## ordered GaAs₀.₈₇₅Sb₀.₁₂₅ (I-42m)
SOGGA results
volume: 23.1 Å³/atom

## Ti₃VC₂P₂ (P-3m1), uniaxially strained by +2.4% along [0001]
PBEsol+DMFT results
maximum dynamically screened moment of a d shell in the paramagnetic state: 0.178 Bohr magnetons
maximum instantaneous local moment of a d shell: 1.787 Bohr magnetons
effective mass enhancement: 1.123

## Ti₂NiLi₅ (I4/mmm)
r2SCAN meta-GGA results
electronic DOS in a window of about ±0.2 eV centered on the Fermi energy: 0.739 states/eV per atom

## Ag₂InAsS₄ (Aem2)
r2SCAN meta-GGA results
formation energy per atom: -0.30 eV per atom

## NiCu3InBi (P3m1)
vdW-DF2 results
electronic DOS in a window of about ±0.2 eV centered on the Fermi energy: 0.418 states/eV per atom

## Cs₂UI₆ (P-3m1)
PBEsol+U results
highest spin magnetic moment among all atomic sites: 2.120 Bohr magnetons

## NbPt (Pmma)
HSE06 hybrid DFT results
remark: doubtful: it includes the strain energy of another functional's geometry
formation energy per atom: -0.76 eV per atom

## ordered Hf₀.₇₅Ti₀.₂₅O₂ (R-3m), under 15 GPa pressure
WC results
orientationally averaged effective hole mass (harmonic average): 0.723 m_e

## PdPt₃Si₄ (P-1)
vdW-DF3-opt1 results
electronic DOS in a window of about ±0.4 eV centered on the Fermi energy: 0.251 states/eV per atom

## HfZrVSe₆ (P3m1)
PET-OMat-S (machine-learned potential) results
remark: without LO-TO splitting
maximum zone-center phonon frequency (no LO-TO splitting): 197 cm⁻¹

## Hf3V2O10 (R-3m)
GGA-PBEsol results
formation energy per atom: -2.99 eV per atom

## La₂MoO₆ (I-42m)
HSE06 hybrid DFT results
energy at which optical absorption first reaches 10 per micrometre: 5.504 eV
spectral reflectance at 589 nm: 11.51 %
589 nm refractive index: 2.027
k (589 nm): 0.000
193 nm refractive index: 1.978
k (193 nm): 0.755

## La₄Co₂Cu (R-3m)
MACE-MPA-0 (machine-learned potential) results
G_VRH: 14.71 GPa
E_Hill: 40.24 GPa
C11: 66.27 GPa
C12: 40.95 GPa
C13: 38.17 GPa
C33: 93.50 GPa

## KAuPSe3 (C2/m), +2.4% uniaxial strain along [100]
ωB97X results
calculated band gap Eg: 6.51 eV
experiment: unstrained KAuPSe3 (C2/m): band gap 1.93 eV (powder, 295 K, diffuse reflectance absorption edge)

## ordered Mg₀.₂₅Zn₀.₇₅S₀.₂₅Te₀.₇₅ (Amm2), uniaxially strained by -2% along [100]
GW (G0W0 from PBE) results
calculated minimum vertical band gap: 1.278 eV

## HgInPS (R3m), on the lattice of HgInPSe
r2SCAN meta-GGA results
G_VRH: 24.91 GPa
E_Hill: 63.47 GPa
C11: 81.70 GPa
C12: 27.93 GPa
C13: 24.97 GPa